Simulation summary

rock-salt KCl in Fm-3m, at 8 GPa; DFT (PBEsol); volume: 24.0 Å³/atom; vs experiment: KCl (Fm-3m) at ambient pressure: volume = 31.08 Å³/atom (298 K, diffraction)
Al₃In in Pm3̄m; DFT (PBE); volume: 19.3 Å³/atom
Na3LiCl4 in Pm-3m; DFT (PBEsol); volume: 20.8 Å³/atom
gold, P = 8 GPa; EAM (force field); volume: 16.3 Å³/atom; vs experiment: Au (Fm-3m) at ambient pressure: volume = 16.96 Å³/atom (diffraction)
MgZn₂O₃ in P3m1, uniaxially strained by +1.5% along [0001]; rigid-ion Morse (force field); volume: 11.9 Å³/atom
LiAg in P4/nmm, superlattice, 4/4 stacking; MACE-MPA-0 (machine-learned potential); volume: 18.2 Å³/atom; vs experiment: LiAg (Pm-3m): volume = 15.90 Å³/atom (diffraction)
GeSi₃ in P4̄m2, (001) in-plane biaxial strain of -1.6%; DFT (PBEsol); volume: 20.2 Å³/atom
magnesium silicide in Fm3̄m, uniaxially strained by -2.4% along [111]; rSCAN; volume: 20.7 Å³/atom; vs experiment: unstrained Mg2Si (Fm-3m): volume = 21.22 Å³/atom (diffraction)
HfNiGe in F4̄3m; rSCAN; volume: 16.4 Å³/atom
rock salt barium selenide in Fm3̄m, (001) in-plane biaxial strain of +1%; DFT (PBEsol); volume: 35.9 Å³/atom; vs experiment: unstrained BaSe (Fm-3m): volume = 35.94 Å³/atom (diffraction)
CuIr in P-3m1; SevenNet-0 (machine-learned potential); volume: 13.5 Å³/atom
AgAl in P3̄m1; DFT (LDA); volume: 15.9 Å³/atom; vs experiment: AgAl (R-3m): volume = 17.18 Å³/atom (diffraction)
Rb2NiF6 in Fm-3m; DFT (PBE); volume: 17.8 Å³/atom; vs experiment: volume = 16.83 Å³/atom (diffraction)
diamond cubic tin; GFN1-xTB (tight binding); volume: 34.4 Å³/atom; vs experiment: volume = 34.19 Å³/atom (diffraction)
rock salt strontia in Fm3̄m, P = 6 GPa; DFT (PBEsol); volume: 16.0 Å³/atom; vs experiment: SrO (Fm-3m) at ambient pressure: volume = 14.99 Å³/atom (diffraction)
frankdicksonite (barium fluoride), (111) in-plane biaxial strain of -3%; RPBE; volume: 20.6 Å³/atom; vs experiment: unstrained BaF2 (Fm-3m): volume = 19.86 Å³/atom (diffraction)
germania in Cc; DFT (PBEsol); volume: 16.3 Å³/atom; vs experiment: GeO2 (P42/mnm): volume = 9.21 Å³/atom (diffraction)
Y₄BiAs₃ in Pm3̄m; DFT (PBEsol); volume: 25.5 Å³/atom
Ag2CuIn in P-6m2; DFT (r2SCAN); volume: 17.5 Å³/atom
Ti2InC in P63/mmc, +1% biaxial strain in the (0001) plane; DFT (r2SCAN); volume: 15.3 Å³/atom
osarsite (OsAsS) in P2₁/c; PET-OMAD-S (machine-learned potential); volume: 16.2 Å³/atom
cristobalite-type BAsO4 in I-4, at 3 GPa; PET-OMat-S (machine-learned potential); volume: 11.4 Å³/atom; vs experiment: BAsO4 (I-4) at ambient pressure: volume = 11.26 Å³/atom (diffraction)
MgO in Fm-3m; DFT (LDA); volume: 9.0 Å³/atom; vs experiment: volume = 9.44 Å³/atom (diffraction)
delafossite LaCuO₂ in R3̄m; MACE-MPA-0 (machine-learned potential); volume: 18.4 Å³/atom; vs experiment: volume = 18.10 Å³/atom (diffraction)
rock salt barium sulphide, (111) in-plane biaxial strain of +0.75%; DFT (PBE); volume: 33.5 Å³/atom; vs experiment: unstrained BaS (Fm-3m): volume = 32.58 Å³/atom (diffraction)
Mg₃ZnO₄ in P4/mmm, (001) in-plane biaxial strain of -0.8%; PET-MAD-S 1.6 (machine-learned potential); volume: 9.3 Å³/atom
TiCd in P4/nmm; DFT (PBE); volume: 19.0 Å³/atom; vs experiment: volume = 18.88 Å³/atom (diffraction)
YBi2O4F in P4/mmm; DFT (PBEsol); volume: 15.2 Å³/atom
Al3Pb in Pm-3m; EAM (force field); volume: 21.5 Å³/atom
wurtzite HgTe in P63mc; DFT (LDA); volume: 33.6 Å³/atom; vs experiment: HgTe (F-43m): volume = 33.50 Å³/atom (diffraction)
L21 NbRu₂Al; DFT (PBEsol); volume: 14.4 Å³/atom; vs experiment: volume = 14.43 Å³/atom (diffraction)
Si₂GeSn in Fmm2, uniaxially strained by -0.5% along [010]; PET-OMat-S (machine-learned potential); volume: 26.0 Å³/atom